rhombohedral MoS2 ((0001) plane strained biaxially by +2.25%, remaining dimensions unchanged) was studied in MACE-MPA-0+D3(BJ) (machine-learned potential), where its energy relative to the unstrained cell equals 19.87 meV/atom and its mean in-plane stress, positive in tension equals 7.545 GPa.
In3GaTe2Se2 (Cm, monoclinic) (ε_[100] = -1%, uniaxial) was studied in LDA, where its energy relative to the unstrained cell equals 0.211 meV/atom and its uniaxial stress, positive in tension equals -0.227 GPa.
HfTe2 (P63mc) was studied in PBE+D3(BJ), where its volume equals 29 Å³/atom.
Within PBE0, W2MoSi6 (C222, orthorhombic) ((001) plane strained biaxially by +1%, remaining dimensions unchanged) (remark: doubtful: it includes the strain energy of another functional's geometry) is found to have an energy relative to the unstrained cell of 7.214 meV/atom.
Within PBE, Zr3Si3N8 (R3, rhombohedral) is found to have a lattice constant a of 9.298 Å, a lattice constant c of 6.747 Å, a density of 4.635 g/cm³ and a mean distance to the nearest neighbour of 1.814 Å.
WMo3Te8 (P-6m2, hexagonal) (ε_[1-100] = +1%, uniaxial) was studied in rVV10 (remark: doubtful), where its electron effective mass equals 0.55 m_e.
Within PBEsol, Hf3ZrSe8 (Pmm2, orthorhombic) is found to have a volume of 23 Å³/atom.
Within HSE06, hexagonal WSi2 (P6222) is found to have a calculated smallest direct gap of 1.171 eV.
Within PBEsol+D3(BJ), NaSb (P63/mmc, hexagonal) (optimized from the NiAs prototype) (remark: doubtful: it includes the strain energy of another functional's geometry) is found to have a formation energy of 0.2 eV/atom. As measured, NaSb (P21/c) has a formation enthalpy of -62.75 kJ/mol (298.15 K, National Bureau of Standards selected value).
cubic inverse perovskite Ca3GeO was studied in revTPSS, where its calculated band gap equals 0.0 eV. In the lab, Ca3GeO (Imma) shows an optical gap of 0.8 eV (from a Tauc plot for a direct gap, at room temperature, by diffuse reflectance, on a pressed powder).
In8Te3Se3S2 (Pm, monoclinic) (biaxial ε_∥ = +1%, (001) plane) was studied in PBE+D3(BJ), where its volume equals 31 Å³/atom.
Ni2CuAl3 (Pm, monoclinic) was studied in EAM (force field) (remark: doubtful: it relaxed to a cell whose proportions differ from the given one's by over 8%; without LO-TO splitting), where its highest zone-center phonon equals 336 cm-1.
AlTaO4 (Cmmm, orthorhombic) (applied [100]–[001] shear of +3.6%) was studied in GLLB-SC, where its calculated band gap equals 4.1 eV.
Within PBE, Hf3ZrO8 (Pm-3m, cubic) is found to have a calculated smallest direct gap of 3.597 eV.
Within SCAN, Cu2MnSn (Cmcm, orthorhombic) (biaxial ε_∥ = -0.75%, (100) plane) is found to have a density of states within about 0.2 eV of the Fermi level of 0.400 states/eV per atom, a spin polarisation near the Fermi level of -34.99 % and a largest spin moment on one atom of 3.907 μB. Measurements on unstrained Cu2MnSn (Heusler, Fm-3m) find an ordered moment of 4.1 μB (for Mn).
Within HSE06, Sr2TlAsI2 (P-6m2, hexagonal) (biaxial ε_∥ = +2.25%, (0001) plane) is found to have a calculated band gap of 0.9 eV.
Within PBE, SiSn (Pmma, orthorhombic) is found to have a volume of 28 Å³/atom.
Within PBEsol, GeTeO4 (Cmmm, orthorhombic) is found to have a formation energy of -1.2 eV/atom.
Within LDA, a sheet of SnSSe (remark: without LO-TO splitting) is found to have a highest zone-center phonon of 334 cm-1.
Within PBE, K2SeBr6 (Fm-3m, cubic) (ε_[110] = -0.5%, uniaxial) (remark: doubtful) is found to have an electron effective mass of 0.39 m_e.
Zr2CN (R-3m) was studied in PET-MAD-S 1.6 (machine-learned potential), where its volume equals 13 Å³/atom.
Within MACE-MPA-0 (machine-learned potential), Pb2GeSi5 (Cm, monoclinic) is found to have a bulk modulus of 50 GPa.
Fe4C (P-43m, cubic) was studied in PBE, where its magnetic moment equals 1.7 μB/atom.
GaAlN2 (P3m1) (-1% biaxial strain in the (0001) plane) was studied in PBEsol, where its strain normal to the (0001) plane equals 0.520 %.
Within PBEsol, CdHgSSe (P3m1, trigonal) (biaxial ε_∥ = -1%, (0001) plane) is found to have a lattice constant a of 4.195 Å, a lattice constant c of 6.974 Å, a density of 6.624 g/cm³, a mean distance to the nearest neighbour of 2.555 Å, a shortest distance from Cd to its first shell of neighbours of 2.526 Å and a longest distance from Cd to its first shell of neighbours of 2.609 Å.
HfNbCSi (R3m, rhombohedral) was studied in PBEsol (remark: doubtful: it includes the strain energy of another functional's geometry), where its formation energy equals -0.6 eV/atom.
Within SCAN, cubic CsPbBr3 (biaxial ε_∥ = -2%, (111) plane) is found to have an energy relative to the unstrained cell of 2.307 meV/atom and a mean in-plane stress, positive in tension of -0.433 GPa.
V2Se2O11 (C2/c, monoclinic) was studied in r²SCAN, where its calculated gap between filled and empty bands at the mesh's k-points, which can be wider than the band gap (0 if under 0.1 eV) equals 2.14 eV.
Within PBE, Ag2NiSn (Pmmn, orthorhombic) (under an applied pressure of 10 GPa) is found to have a density of states within about 0.2 eV of the Fermi level of 0.430 states/eV per atom.
Within PBEsol, LaNi3 (R-3m, rhombohedral) (biaxial ε_∥ = -0.5%, (0001) plane) (remark: doubtful) is found to have a density of states within about 0.4 eV of the Fermi level of 0.816 states/eV per atom.
Within LDA, Hg7SeSTe5 (Cm) (+1.5% biaxial strain in the (001) plane, other dimensions held) is found to have an energy relative to the unstrained cell of 4.690 meV/atom and a mean in-plane stress, positive in tension of 1.573 GPa.
NbReSi (P-62m, hexagonal) was studied in PET-OMat-S (machine-learned potential), where its volume equals 15 Å³/atom.